First-principles data

CGeSi$_2$ in P3m1, uniaxial [11$\bar{2}$0] strain of +1.6%
functional: DFT (PBEsol)
a-axis lattice constant: 3.425 Å
cell length c: 11.75 Å
ρ: 3.867 g/cm3
average nearest-neighbour interatomic distance: 2.053 Å
minimum distance from Si to its nearest neighbors: 1.895 Å
longest Si bond length in the first coordination shell: 2.341 Å

lithium barium phosphide LiBaP in P$\bar{6}$2m, +2.4% (0001) biaxial strain
functional: DFT (PBEsol)
a-axis lattice constant: 7.734 Å
cell length c: 4.443 Å
ρ: 3.793 g/cm3
average nearest-neighbour interatomic distance: 3.014 Å
minimum distance from Li to its nearest neighbors: 2.840 Å
longest Li bond length in the first coordination shell: 3.576 Å

indium gallium nitride In$_3$Ga$_5$N$_8$ in Pm, +0.5% (001) biaxial strain
functional: DFT (PBEsol)
a-axis lattice constant: 5.405 Å
lattice constant b: 6.646 Å
cell length c: 5.731 Å
ρ: 6.494 g/cm3
average nearest-neighbour interatomic distance: 1.984 Å
minimum distance from In to its nearest neighbors: 2.112 Å

C$_2$PbSi$_2$Sn in P3m1, uniaxial [0001] strain of -3.6%
functional: rev-vdW-DF2
a-axis lattice constant: 3.166 Å
cell length c: 22.33 Å
ρ: 6.958 g/cm3
average nearest-neighbour interatomic distance: 2.112 Å
minimum distance from Sn to its nearest neighbors: 2.245 Å
longest Sn bond length in the first coordination shell: 2.326 Å

calcium manganese oxide Ca$_3$MnO$_4$ in C2/m, +0.5% (010) biaxial strain
functional: DFT (PBEsol)
a-axis lattice constant: 10.98 Å
lattice constant b: 3.309 Å
cell length c: 5.771 Å
ρ: 3.844 g/cm3
average nearest-neighbour interatomic distance: 2.313 Å
minimum distance from O to its nearest neighbors: 2.282 Å

tungsten nitride WN in P6$_3$mc
functional: DFT (PBE)
a-axis lattice constant: 2.916 Å
cell length c: 6.444 Å
ρ: 13.85 g/cm3
average nearest-neighbour interatomic distance: 2.002 Å
expt.: WN (phase not stated): density = 15940 kg/m³

magnesium zinc selenide MgZnSe$_2$ in Cm, uniaxial [001] strain of -1.2%
functional: DFT (PBEsol)
a-axis lattice constant: 15.09 Å
lattice constant b: 4.107 Å
cell length c: 7.024 Å
ρ: 4.256 g/cm3
average nearest-neighbour interatomic distance: 2.472 Å
minimum distance from Mg to its nearest neighbors: 2.533 Å

B2 RuZr
functional: DFT (PBEsol)
a-axis lattice constant: 3.232 Å
ρ: 9.457 g/cm3
average nearest-neighbour interatomic distance: 2.799 Å
expt.: a = 3.253 Å (diffraction)

tungsten molybdenum silicide W$_2$MoSi$_6$ in C222
functional: DFT (PBE)
a-axis lattice constant: 4.613 Å
lattice constant b: 7.998 Å
cell length c: 6.632 Å
ρ: 8.580 g/cm3
average nearest-neighbour interatomic distance: 2.572 Å
minimum distance from Mo to its nearest neighbors: 2.581 Å

SrPbHf2O6 in Amm2, -0.8% uniaxial strain along [010]
functional: DFT (PBEsol)
a-axis lattice constant: 4.143 Å
lattice constant b: 8.108 Å
cell length c: 8.165 Å
ρ: 9.055 g/cm3
average nearest-neighbour interatomic distance: 2.149 Å
minimum distance from O to its nearest neighbors: 2.027 Å

GeSe$_4$Sn, 2D sheet
functional: DFT (PBEsol)
a-axis lattice constant: 3.686 Å
lattice constant b: 6.395 Å
average nearest-neighbour interatomic distance: 2.591 Å
distance between the outermost atomic planes: 3.123 Å

MoCrGe2S2 in P2/m, +3% biaxial strain in the (001) plane
functional: DFT (PBEsol)
a-axis lattice constant: 6.225 Å
lattice constant b: 2.904 Å
cell length c: 5.884 Å
ρ: 5.644 g/cm3
average nearest-neighbour interatomic distance: 2.371 Å
minimum distance from S to its nearest neighbors: 2.235 Å

sodium zinc phosphide NaZnP in P4/nmm, uniaxial [001] strain of +3%
functional: DFT (PBEsol)
a-axis lattice constant: 3.988 Å
cell length c: 7.052 Å
ρ: 3.534 g/cm3
average nearest-neighbour interatomic distance: 2.652 Å
minimum distance from P to its nearest neighbors: 2.478 Å
longest P bond length in the first coordination shell: 2.478 Å
expt.: unstrained NaZnP (P4/nmm): a = 4.066 Å

InGaAl3As5 in R3m, +0.75% (0001) biaxial strain
functional: DFT (PBE)
a-axis lattice constant: 4.147 Å
cell length c: 50.30 Å
ρ: 4.256 g/cm3
average nearest-neighbour interatomic distance: 2.498 Å
minimum distance from Al to its nearest neighbors: 2.482 Å
longest Al bond length in the first coordination shell: 2.520 Å

Rb2FeZnF6 in R3m
functional: PBE+U
a-axis lattice constant: 6.091 Å
cell length c: 29.75 Å

S$_4$Se$_4$Sn$_3$Ti in C2/m
functional: r2SCAN meta-GGA
a-axis lattice constant: 12.73 Å
lattice constant b: 7.476 Å
cell length c: 7.511 Å
ρ: 4.785 g/cm3
average nearest-neighbour interatomic distance: 2.559 Å
lattice parameter β (conventional cell): 124.6 degrees